TiGeSi2O8 (Immm) was studied in DFT-r2SCAN, where its lattice parameter along the a axis equals 5.593 Å, its b lattice parameter equals 6.121 Å and its c-axis lattice parameter equals 6.199 Å.
Within PET-OMat-S+D3(BJ) (machine-learned potential), Cd2Zn3S4Se (11-20) (R3m) (t_film = 4.0 Å) is found to have an E_surf of 0.5 J/m2.
The (10-10) surface of wurtzite HgTe (P63mc) (4.0 Å film) was studied in DFT-PBEsol, where its VBM depth below vacuum equals 5.0 eV. When HgTe (F-43m) is measured, the ionisation energy is 5.5 eV (photoelectric threshold).
A neutral Mg vacancy in MgZnO2 (R3m) (28-atom cell, from the pure elements) was studied in DFT-r2SCAN (remark: doubtful: it includes the strain energy of another functional's geometry), where its ΔE_f equals 9.0 eV.
Within DFT-r2SCAN, V_S[0] (next to 1 Ta and 2 W) in a sheet of TaWMoS6 (27-atom host supercell) is found to have a DOS near E_F (about ±0.4 eV) of 0.390 states/eV per atom.
Within DFT-PBE, the (010) surface of PtPdSi2 (Pmn21) (11.1 Å film) is found to have a WF of 4.8 eV.
V_I[0] in CsTlClI (P4mm) (32-atom host supercell) was studied in DFT-HSE06, where its computed max. energy gap near E_F equals 2.089 eV, its total magnetic moment per cell equals 1 μ_B and its largest local magnetic moment (spin contribution) equals 0.043 μ_B.
Within vdW-DF-C09, VSnO4 (100) (Cmmm) (t_film = 13.0 Å) is found to have a VBM depth below vacuum of 6.6 eV.
PtSn4-type IrSn4 was studied in DFT-PBEsol, where its heat of formation equals -0.2 eV per atom.
trigonal Te (10-11) (t_film = 9.5 Å) was studied in PET-OMAD-S (machine-learned potential), where its E_surf equals 0.1 J/m2.
fcc Co was studied in WC, where its DOS near E_F (about ±0.4 eV) equals 1.155 states/eV per atom, its spin polarization P close to the Fermi level equals -65.53 % and its largest local magnetic moment (spin contribution) equals 1.700 μ_B. Experimentally, Co (cubic close-packed (fcc), nanocrystalline, Fm-3m) has an ordered moment of 1.8 μB (film, 21.6 nm, for Co, 300 K, SQUID magnetometry).
N_O (6-fold site) in BaZrO3 (I4/mcm) (16.7% N doping) was studied in DFT-r2SCAN, where its total magnetic moment per cell equals 1 μ_B.